Calculations on NiMoSrP₂ (space group I-4m2) with r2SCAN yield a Mo 4d orbital occupancy per atom of 5.6, an EF-referenced center of mass of the occupied Mo 4d partial DOS of -2.84 eV, a Ni 3d orbital occupancy per atom of 8.9, an EF-referenced center of mass of the occupied Ni 3d partial DOS of -2.19 eV, a P 3p orbital occupancy per atom of 3.9 and an EF-referenced center of mass of the occupied P 3p partial DOS of -4.10 eV.

With r²SCAN+U+rVV10 shifted to the HSE06 gap, we obtain for K2HgMnCl6 (space group P-1) a calculated energy difference ΔE (absorption onset minus band gap) of 0.86 eV, an energy at which direct absorption first reaches 10 per micrometre of 3.61 eV, a linear absorption coefficient (direct transitions, 589 nm) of 0.00 per μm and an ideal solar cell efficiency η (thickness L = 0.5 μm, direct absorption) of 3.7 %.

Calculations on ZrKCs₂F₆ (space group R-3) with r2SCAN yield a nearest-neighbour bond length d(Zr–F) of 2.12 Å, a nearest-neighbour bond length d(K–F) of 2.59 Å and a nearest-neighbour bond length d(Cs–F) of 3.13 Å.

With r²SCAN+rVV10, we obtain for Bi₂GeTe₄ (space group R-3m) a bandgap pressure coefficient αP of -148 meV/GPa, a calculated V(dE_g/dV) of 4.66 eV, a calculated aV (lowest direct gap) of 4.73 eV and a bulk modulus of 31.4 GPa.

With r²SCAN+rVV10 shifted to the HSE06 gap, we obtain for Sn₂TlNa₂Cl₇ (space group Imm2) a calculated energy difference ΔE (absorption onset minus band gap) of 0.00 eV, an energy at which direct absorption first reaches 10 per micrometre of 3.02 eV, a linear absorption coefficient (direct transitions, 589 nm) of 0.00 per μm and an ideal solar cell efficiency η (thickness L = 0.5 μm, direct absorption) of 12.8 %.

Calculations on NaAgBrCl (space group P-6m2) with r²SCAN+rVV10 yield a nearest-neighbour bond length d(Ag–Br) of 2.69 Å and a nearest-neighbour bond length d(Na–Cl) of 2.69 Å.

Calculations on Cu2Cr3TiSe8 (space group R-3m) with r2SCAN yield a saturation magnetic polarisation Js of 0.34 T and a spin polarization of the density of states at the Fermi level of 54 %.

Calculations on HfPdCuAl (space group P-6m2) with r2SCAN yield a Cu quadrupolar coupling constant CQ (absolute value) of 3.11 MHz, a highest pure quadrupole resonance frequency of copper of 1.56 MHz, an aluminum electric field gradient (Vzz) of 3.67 ×10²¹ V/m², an aluminum electric field gradient (EFG) asymmetry parameter of 0.00, an Al quadrupolar coupling constant CQ (absolute value) of 13.0 MHz and a highest pure quadrupole resonance frequency of aluminum of 3.91 MHz.

Experimentally, PbTe (Fm-3m) has a band gap of 0.29 eV (powder, diffuse reflectance). Calculations on lead telluride (PbTe) (space group Cm) with r²SCAN+SOC yield a r2SCAN-calculated gap including spin-orbit effects of 0.43 eV.

Calculations on epsilon-gallium telluride with r²SCAN+rVV10 yield a Ga 4s orbital occupancy per atom of 1.2, a band center ε_4s − E_VBM of occupied Ga states of -7.11 eV, a Ga 4p orbital occupancy per atom of 1.9, a Te 5s orbital occupancy per atom of 1.7, a band center ε_5s − E_VBM of occupied Te states of -11.59 eV and a Te 5p orbital occupancy per atom of 4.2.

With r2SCAN, we obtain for Fe₂CaC₂ (space group Fddd) an elastic tensor component C11 of 290 GPa, an elastic tensor component C12 of 147 GPa, an elastic tensor component C13 of 182 GPa, an elastic tensor component C22 of 382 GPa, an elastic tensor component C23 of 110 GPa and an elastic tensor component C33 of 330 GPa.

Calculations on Ag₂BaAsSe₄ (space group I222) with r²SCAN+rVV10 yield a L* (CIELAB colour) of 62, an a* of 0.00, a color parameter b* of 9 and a metric chroma C*ab of 9.

Calculations on LaSr₄Te₅ (space group I4/mmm) with r²SCAN+rVV10 yield an interband ε2 at 3 eV of 2.5 and an interband ε2 at 5 eV of 7.1.

Calculations on In₃Nb₄Zr₂C₃ (space group C2/c) with r2SCAN yield a worst-axis ρ0λ of 48.5 ×10⁻¹⁶ Ω m².

Calculations on rhombohedral cesium germanium chloride with r²SCAN+rVV10 shifted to the HSE06 gap yield a long-wavelength limit of the optical refractive index n∞ of 2.01, a high-frequency dielectric constant of 4.04, an index of refraction at 589 nm of 2.16, a zero-frequency electronic birefringence Δn(0) of 0.040, a Δn(589 nm) of 0.057 and an energy at which direct absorption first reaches 1 per micrometre of 2.46 eV.

Calculations on Cr₆Mo₂V (space group C2/m) with r2SCAN yield a worst-axis ρ0λ of 23.6 ×10⁻¹⁶ Ω m².

With r2SCAN, we obtain for OsNaF₈ (space group P4/nmm) an energy above hull (E_hull) of 0.0 meV per atom, an E_coh of 3.61 eV per atom, a density of 4.99 g cm⁻³ and an energy of formation including the spin-orbit interaction of -1.990 eV per atom.

With r²SCAN+rVV10, we obtain for C₂₂H₁₈CdN₈O₈ (space group P-1) an elastic tensor component C45 of -4.4 GPa, an elastic tensor component C46 of 1.0 GPa and an elastic tensor component C56 of -2.0 GPa.

With r2SCAN, we obtain for BaCa2MoO6 (space group R-3) an energy above hull (E_hull) of 118 meV per atom, an E_coh of 5.71 eV per atom and a density of 4.10 g cm⁻³.

Calculations on Cu₂Ce₂O₂TeSe (space group P4mm) with r2SCAN yield an ab-plane hole mass of 10 mₑ and a hole effective mass along c of 28 mₑ.

With r2SCAN, we obtain for CuRh₅Y₆ (space group Cmmm) a G-modulus of 34.4 GPa, a Young's modulus of 93.2 GPa, a Poisson ratio of 0.36, a density of 7.66 g cm⁻³, a bulk modulus of 108 GPa and an A^U of 0.03.

Experiment gives Fe2CsAs2 (I4/mmm) a Debye temperature of 275 K (ThCr2Si2-type tetragonal, single crystal, calorimetric, specific heat). With r2SCAN, we obtain for Fe₂CsAs₂ (space group I4/mmm) a K/μ of 1.42, a speed of longitudinal sound waves of 3.57 km s⁻¹, a shear wave velocity of 2.15 km s⁻¹, a mean acoustic wave velocity of 2.38 km s⁻¹, a Debye temperature (ΘD) of 244 K and a κL,min of 0.52 W m⁻¹ K⁻¹.

Calculations on Ca₄SeS₃ (space group P4/mmm) with r2SCAN yield an effective mass of electrons in the (001) plane of 0.42 mₑ and an electron effective mass me* along the c direction of 0.44 mₑ.

With r2SCAN, we obtain for Sn₂In₆Ag (space group C2/m) a spectral width of the hyperbolic regime of 0.00 eV and a mean interband ε″ (800–2500 nm) of 80.

Calculations on AlHg₂CsSe₄ (space group I222) with r²SCAN+rVV10 yield a cell volume per atom of 31.4 Å^3/atom.

Calculations on CuNi₃La₆ (space group P2₁/m) with r2SCAN yield a saturation magnetic polarisation Js of 0.025 T and a spin polarization of the density of states at the Fermi level of -1 %.

With r²SCAN+U+rVV10, we obtain for sodium hexachloromolybdate(III) (Na₃MoCl₆) (space group P-31c) an effective DOS Nv (T = 300 K) of 6.7e+20 per cm³, a splitting between the top valence band and the next same-spin band of 0.00 eV and a magnitude of the VBM offset between spin channels of 1.01 eV.

Calculations on Li6CuF12 (space group R-3) with r2SCAN yield a local magnetic moment on Cu of -0.06 Bohr magnetons.

Calculations on CuNi₈Sc₃ (space group R3m) with r2SCAN yield a ΔHf of -0.40 eV per atom.

Calculations on PdNi₃Y₂Ge₄ (space group P-4m2) with r2SCAN yield a nearest-neighbour bond length d(Ni–Ge) of 2.32 Å, a nearest-neighbour bond length d(Pd–Ge) of 2.46 Å and a nearest-neighbour bond length d(Y–Ge) of 3.10 Å.

Calculations on AlCuLa (space group Pnma) with r2SCAN yield an elastic tensor component C11 of 129 GPa, an elastic tensor component C12 of 22.3 GPa, an elastic tensor component C13 of 50.9 GPa, an elastic tensor component C22 of 107 GPa, an elastic tensor component C23 of 34.0 GPa and an elastic tensor component C33 of 78.4 GPa.

With r²SCAN+rVV10, we obtain for C₇H₃OClF₂ (space group P-1) a ΔHf of -0.44 eV per atom.